First-principles data

Calculations on CaZn2 in Imma, orthorhombic with SCAN yield an elastic constant C33 of 78.6 GPa, an elastic constant C44 of 27.0 GPa and an elastic constant C66 of 18.4 GPa.
With vdW-DF2, we obtain for KAl3(SO4)2(OH)6 in R-3m an elastic constant C33 of 69.2 GPa, an elastic constant C44 of 41.8 GPa and an elastic constant C66 of 62.8 GPa.
With revPBE+D3, we obtain for cementite (Fe3C) an elastic constant C33 of 313 GPa, an elastic constant C44 of 28.1 GPa and an elastic constant C66 of 150 GPa.
With rVV10, we obtain for rock-salt RbCl in Fm-3m an elastic constant C33 of 47.8 GPa, an elastic constant C44 of 4.4 GPa and an elastic constant C66 of 4.4 GPa. Experimentally, it has a C44 of 4.7 GPa (rock salt, single crystal).
Calculations on chalcopyrite ZnSnP2 with LAK yield an elastic constant C33 of 114 GPa, an elastic constant C44 of 56.4 GPa and an elastic constant C66 of 57.0 GPa.
With BLYP, we obtain for calcite-type CoCO3 an elastic constant C33 of 136 GPa, an elastic constant C44 of 38.6 GPa and an elastic constant C66 of 51.9 GPa.
With HSEsol, we obtain for TmZn in Pm-3m an elastic constant C33 of 108 GPa, an elastic constant C44 of 60.6 GPa and an elastic constant C66 of 60.6 GPa. Measurements on it find a C44 of 52.2 GPa (300 K).
Calculations on elpasolite Cs2AgBiBr6 with r²SCAN yield an elastic constant C33 of 41.4 GPa, an elastic constant C44 of 8.0 GPa and an elastic constant C66 of 8.0 GPa. When it is measured, the C44 is 8.56 GPa (single crystal, inelastic X-ray scattering).
Calculations on AlTi4N3 in P63/mmc, hexagonal with vdW-DF3-opt2 yield an elastic constant C33 of 377 GPa, an elastic constant C44 of 165 GPa and an elastic constant C66 of 157 GPa.
Calculations on rock-salt BaO in Fm-3m, cubic with HSE yield an elastic constant C33 of 126 GPa, an elastic constant C44 of 37.3 GPa and an elastic constant C66 of 37.3 GPa. Experimentally, it has a C44 of 35.5 GPa (single crystal, 293 K, ultrasonic).
Calculations on Bi2MnTe4 in R-3m, rhombohedral with rVV10 yield an elastic constant C33 of 44.9 GPa, an elastic constant C44 of 21.6 GPa and an elastic constant C66 of 19.2 GPa.
With r²SCAN, we obtain for CrOCl in Pmmn, orthorhombic an elastic constant C33 of 15.3 GPa and an elastic constant C44 of 1.1 GPa.
Calculations on xenotime TmPO4 with MS2 yield an elastic constant C33 of 393 GPa, an elastic constant C44 of 82.4 GPa and an elastic constant C66 of 23.0 GPa. Experimentally, it has a C44 of 67 GPa (zircon, earlier measurement) and a C66 of 16 GPa (zircon, earlier measurement).
Calculations on rock-salt NaCl in Fm-3m with rVV10 yield an elastic constant C33 of 62.1 GPa, an elastic constant C44 of 12.6 GPa and an elastic constant C66 of 12.6 GPa. Experiment gives it a C44 of 12.84 GPa (halite, single crystal, 298 K) and a C66 of 12.8 GPa (single crystal).
With vdW-DF3-opt2, we obtain for antifluorite Mg2Sn in Fm-3m an elastic constant C33 of 74.3 GPa, an elastic constant C44 of 32.6 GPa and an elastic constant C66 of 32.6 GPa. As measured, it has a C44 of 36.6 GPa.
Calculations on cubic BaTiO3 with RPBE yield an elastic constant C33 of 255 GPa, an elastic constant C44 of 114 GPa and an elastic constant C66 of 114 GPa. Measurements on it find a C44 of 119 GPa (cubic).
Calculations on anti-NiAs-type CrH with r²SCAN yield an elastic constant C33 of 197 GPa, an elastic constant C44 of 109 GPa and an elastic constant C66 of 101 GPa.
With SCAN, we obtain for dioptase (CuSiO3·H2O) an elastic constant C33 of 181 GPa, an elastic constant C44 of 45.2 GPa and an elastic constant C66 of 43.4 GPa.
With BLYP, we obtain for CuSe3Br in Pmna, orthorhombic (remark: it relaxed far from the starting structure) an elastic constant C33 of 25.0 GPa, an elastic constant C44 of 7.9 GPa and an elastic constant C66 of 2.3 GPa.
With RPBE, we obtain for FeSiO3 in Pbca an elastic constant C33 of 225 GPa, an elastic constant C44 of 20.7 GPa and an elastic constant C66 of 24.9 GPa.
Calculations on spinel CdCr2Se4 in Fd-3m, cubic with HSE06+D3 (remark: D3 may have made this false) yield an elastic constant C33 of 106 GPa, an elastic constant C44 of 39.6 GPa and an elastic constant C66 of 39.6 GPa.
With GGA-PBE, we obtain for cubic Mg2Ge an elastic constant C33 of 108 GPa, an elastic constant C44 of 41.9 GPa and an elastic constant C66 of 41.9 GPa. Experiment gives it a C44 of 47 GPa (single crystal, 298 K, adiabatic).
Calculations on rutile GeO2 in P42/mnm, tetragonal with GGA-PBE yield an elastic constant C33 of 502 GPa, an elastic constant C44 of 130 GPa and an elastic constant C66 of 224 GPa. In the lab, it shows a C33 of 599.4 GPa (rutile structure, 298 K), a C44 of 161.5 GPa (rutile structure, 298 K) and a C66 of 258.4 GPa (single crystal, ultrasonics).
With vdW-DF2, we obtain for γ′-Ni3Al in Pm-3m, cubic an elastic constant C33 of 203 GPa, an elastic constant C44 of 98.0 GPa and an elastic constant C66 of 98.0 GPa. In experiments on it, the C44 is 124 GPa (single crystal).
Calculations on cubanite (CuFe2S3) in Pnma with GGA-PBE yield an elastic constant C33 of 95.7 GPa, an elastic constant C44 of 25.1 GPa and an elastic constant C66 of 17.5 GPa.
With revPBE, we obtain for YB6 in Pm-3m, cubic an elastic constant C33 of 444 GPa, an elastic constant C44 of 31.8 GPa and an elastic constant C66 of 31.8 GPa.
Calculations on reedmergnerite (NaSi3BO8) with revPBE+D3 yield an elastic constant C33 of 112 GPa, an elastic constant C44 of 55.0 GPa and an elastic constant C66 of 36.9 GPa.
With rVV10, we obtain for hexagonal WC an elastic constant C33 of 908 GPa, an elastic constant C44 of 285 GPa and an elastic constant C66 of 228 GPa. As measured, WC (P-6m2) has a C33 of 972 GPa (single crystal, ultrasonic pulse-echo) and a C44 of 328 GPa (single crystal, ultrasonic pulse-echo).
With revPBE, we obtain for ferroselite (FeSe2) an elastic constant C33 of 221 GPa, an elastic constant C44 of 67.9 GPa and an elastic constant C66 of 106 GPa.
With HSE06+D3, we obtain for gamma-Ni31Si12 an elastic constant C33 of 346 GPa, an elastic constant C44 of 74.5 GPa and an elastic constant C66 of 82.9 GPa.
Calculations on rock-salt TaC in Fm-3m with vdW-DF3-opt2 yield an elastic constant C33 of 759 GPa, an elastic constant C44 of 178 GPa and an elastic constant C66 of 178 GPa. As measured, it has a C44 of 190 GPa (B1, single crystal, neutron data).
With rev-vdW-DF2, we obtain for RTP (RbTiO(PO4)) an elastic constant C33 of 161 GPa, an elastic constant C44 of 53.5 GPa and an elastic constant C66 of 44.7 GPa.